Computed values

revTPSS gives Ga2NAs [P3m1] (on the lattice of Ga2NP) a theoretical band gap of 0.00 eV. GW (G₀W₀@PBEsol) gives SrPbZr2O6 [Pmm2] a theoretical band gap of 4.32 eV. DFT (PBEsol) gives NbTa2AsO10 [#38] (+1.5% biaxial strain in the (001) plane) a theoretical band gap of 2.66 eV. rSCAN gives AgK5Se3 [#189] a theoretical band gap of 1.41 eV. r2SCAN meta-GGA gives ordered Hf0.5Zr0.5O2 [#115] a theoretical band gap of 4.87 eV. HSE03 gives Al2GaB3N6 [#156] (+1.5% shear strain between [11-20] and [1-100]) a theoretical band gap of 4.63 eV. PBE0@PBE gives Al4GaInN6 [#156] a theoretical band gap of 3.28 eV. r2SCAN meta-GGA gives MgPb2Se2Te [#71] a theoretical band gap of 0.55 eV. DFT (PBEsol) gives CoRu6Mo3 [#156] (-1.5% biaxial strain in the (0001) plane) a theoretical band gap of 0.00 eV. GW (G₀W₀@PBE) gives Si2N2O [#36] a theoretical band gap of 7.06 eV. r²SCAN+rVV10 predicts that ordered Ta0.5Nb0.5P [#187] (at 4 GPa) has a theoretical band gap of 0.00 eV. r²SCAN+rVV10 predicts that PbSi3C3Sn [#156] (+1.6% biaxial strain in the (0001) plane, other dimensions held) has a theoretical band gap of 0.00 eV. GLLB-SC gives InAlN2 [P3m1] (+2.25% uniaxial strain along [1-100], other dimensions held) a theoretical band gap of 1.97 eV. Measurements on Al0.5In0.5N (alloy, wurtzite, P63mc) find an optical gap of 2.56 eV (film, sputtered on sapphire, degenerate n-type 10^20-10^21 cm-3, Burstein-Moss shifted). DFT (PBE) predicts that SnGe4 [I-4m2] has a theoretical band gap of 0.00 eV. r²SCAN0 gives Zr2AlKO6 [#38] a theoretical band gap of 5.65 eV. HSE03 predicts that TiZrBa2O6 [#99] has a theoretical band gap of 3.79 eV. Measurements on TiZrBa2O6 (alloy, Pm-3m) find a band gap of 3.3 eV (diffuse reflectance).